[PET-OMATPES (a learned potential that was trained on r2SCAN), at its own relaxed structure and not DFT's] L12 FePd3: formation energy per atom = -0.1 eV atom⁻¹ [lab value: formation enthalpy = -63.99 kJ/mol (high-temperature direct synthesis calorimetry)]